Calculated properties

We ran mBEEF on trigonal CMo2 (P-3m1, no. 164) and found that its volume is 12.3 A^3/atom.
When tetragonal AgFeO4 (I-4, no. 82) is calculated with DFT-PBEsol, the volume is 14.2 A^3/atom.
We ran optB88-vdW on cubic IrNbSi (F-43m, no. 216) and found that its volume is 17.6 A^3/atom. As measured, IrNbSi (Pnma) has a volume of 14.76 Å³/atom (diffraction).
We ran SevenNet-0 (machine-learned potential) on MgCdS2 (P4/mmm) and found that its volume is 19.6 A^3/atom.
When monoclinic Ca2Cl3O2 (C2/m, no. 12) (uniaxial strain ∥ [100]: -3%) is calculated with DFT-HSE06, the volume is 22.8 A^3/atom.
We ran r2SCAN-L on Zn2Al (P-3m1) and found that its volume is 15.1 A^3/atom.
When trigonal ordered Cd0.5Zn0.5Se0.5Te0.5 (P3m1, no. 156) is calculated with PBEsol0+SOC, the volume is 27.8 A^3/atom.
We ran MEAM (force field) on L10 CoPt (uniaxial strain ∥ [001]: -1%) and found that its volume is 13.5 A^3/atom. In the lab, unstrained CoPt (P4/mmm) shows a volume of 13.34 Å³/atom (diffraction).
We ran DFT-r2SCAN on rhombohedral CsTe2Y (R3m, no. 160) and found that its volume is 40.0 A^3/atom.
When orthorhombic CaGa2In (Cmcm, no. 63) is calculated with DFT-PBEsol, the volume is 21.8 A^3/atom.
When monoclinic GeZn (Cm, no. 8) is calculated with HISS, the volume is 19.9 A^3/atom.
When monoclinic ordered SrGe2Sb1.5As0.5 (Cm, no. 8) is calculated with DFT-PBEsol, the volume is 26.4 A^3/atom.
We ran SevenNet-0 (machine-learned potential) on tetragonal In6Pt (P4/mmm, no. 123) and found that its volume is 25.7 A^3/atom.
When orthorhombic Hf2Sc9Zr (Immm, no. 71) (uniaxial strain ∥ [010]: -0.75%) is calculated with SevenNet-0 (machine-learned potential), the volume is 23.6 A^3/atom.
We ran r2SCAN+SOC on hexagonal Au5In (P-62m, no. 189) and found that its volume is 17.9 A^3/atom.
We ran PET-OMAD-S (machine-learned potential) on Cd2SeTe (P3m1) and found that its volume is 31.1 A^3/atom.